Computed values

cubic Ba3ZnO (barium zinc oxide) in Pm-3m by DFT-PBEsol -> volume 31.0 Å³/atom
D019 WIr3 by DFT (LDA) -> volume 14.0 Å³/atom [measured: volume 14.35 Å³/atom (diffraction)]
tetragonal ordered ScIn0.5Al0.5 in P4/mmm by vdW-DF-cx -> volume 20.6 Å³/atom
rhombohedral CsKYInCl6 in R3 by optB88-vdW -> volume 33.4 Å³/atom
tetragonal HgSnAs2 (mercury tin arsenide) in I-42d by PET-OMat-S (machine-learned potential) -> volume 29.9 Å³/atom
trigonal TlLaHgBr6 (thallium lanthanum mercury bromide) in P312, at a pressure of 1 GPa by DFT-PBEsol -> volume 34.4 Å³/atom
hexagonal Sc4SnN2Se in P-6m2 by DFT (LDA) -> volume 15.4 Å³/atom
monoclinic ordered Ba0.5Sr0.5Au2AgZn2 in C2/m, at a pressure of 1.5 GPa by hybrid DFT (HSE06) -> volume 21.4 Å³/atom
cubic Hf3SnO8 (hafnium tin oxide) in P-43m by TM -> volume 11.0 Å³/atom
LaPtNiSn in R3m by hybrid DFT (HSE06) -> volume 21.4 Å³/atom
tetragonal AgCu2SbTe4 in I-42m by hybrid DFT (HSE06) -> volume 29.8 Å³/atom
MoRuCoSi3 in Pmm2 by hybrid DFT (HSE06) -> volume 14.3 Å³/atom